Computed values

Rb2CuVS4 (Fddd) by r2SCAN+rVV10 => bulk modulus 25 GPa
TaNb2O3 (P4/mmm) by r2SCAN meta-GGA => energy of formation -2.2 eV/atom
triclinic Cd3(AsO4)2 (No. 2) by r2SCAN meta-GGA => shear modulus 19 GPa, Young's modulus 50 GPa
tetragonal ZrTiAs (No. 139) by r2SCAN meta-GGA => bulk modulus 145 GPa
Si (P21/m) by r2SCAN meta-GGA => bulk modulus 89 GPa; vs experiment: Si (diamond, Fd-3m): bulk modulus = 98 GPa
tetragonal Ba2CuSbO6 (No. 123) by r2SCAN meta-GGA => volume 13 Å³/atom
monoclinic Be2MnF6 (No. 15) by r2SCAN+U => energy of formation -3.3 eV/atom
monoclinic Ta2Ir7B (No. 8) by GGA-PBE => net moment 0.0 μB/atom
L21 Co2ZrAl by GGA-PBE => net moment 0.2 μB/atom; vs experiment: saturation moment per atom = 0.1975 μB
cubic Mg2CoH7 (No. 225) by r2SCAN meta-GGA => density 2.91 g/cm³, energy above competing phases 154 meV/atom, cohesive energy 2.55 eV/atom
UB2 (P6/mmm) by r2SCAN meta-GGA => shear modulus 214 GPa, Young's modulus 476 GPa; vs experiment: shear modulus = 145.5 GPa (polycrystal, resonant ultrasound), Young's modulus = 316.3 GPa (polycrystal, resonant ultrasound)
monoclinic Cs2As4O7 (No. 5) by r2SCAN meta-GGA => net moment 0.0 μB/atom